Calculated properties

We ran PET-OMAD-S (machine-learned potential) on TaNbC (P3m1) and found that its E_f is -0.6 eV/atom. When orthorhombic CsRbSnClI5 (Imm2) is calculated with PET-MAD-S 1.6 (machine-learned potential), the E_f is -1.3 eV/atom. When HfSnTe4 (I-4) is calculated with LAK (remark: doubtful: it includes the strain energy of another functional's geometry), the E_f is -0.3 eV/atom. When orthorhombic Mg2Zn3O5 (Imm2) is calculated with PBE+D3(BJ) (remark: doubtful: it includes the strain energy of another functional's geometry), the E_f is -2.0 eV/atom. When orthorhombic W2Mo2Ge3Si5 (Amm2) is calculated with MACE-MPA-0 (machine-learned potential), the E_f is -0.3 eV/atom. We ran DFT (PBE) on monoclinic PtNi3SiGe3 (Pm) (remark: doubtful: it includes the strain energy of another functional's geometry) and found that its E_f is -0.4 eV/atom. When monoclinic GaAl7N8 (Cm) is calculated with DFT (PBE) (remark: doubtful: it includes the strain energy of another functional's geometry), the E_f is -1.3 eV/atom. We ran MACE-MPA-0 (machine-learned potential) on monoclinic HgSiO3 (C2/m) and found that its E_f is -1.7 eV/atom. We ran DFT (PBE) on alpha-TiO (C2/m) and found that its E_f is -2.6 eV/atom. In experiments on TiO (C2/m), the formation enthalpy is -542.6 kJ/mol (298 K, Kubaschewski thermochemical tables). We ran WC on orthorhombic MnWO4 (Cmmm) (FM) (remark: doubtful: it includes the strain energy of another functional's geometry) and found that its E_f is -1.9 eV/atom. In experiments on MnWO4 (monoclinic, P2/c), the formation enthalpy is -2.254 eV/atom (298 K). When Al2B4N5P (Cm) is calculated with r2SCAN+rVV10, the E_f is -0.9 eV/atom. We ran PW91 on tetragonal Ba2HfTaO6 (P4/mmm) (remark: doubtful: it includes the strain energy of another functional's geometry) and found that its E_f is -3.1 eV/atom.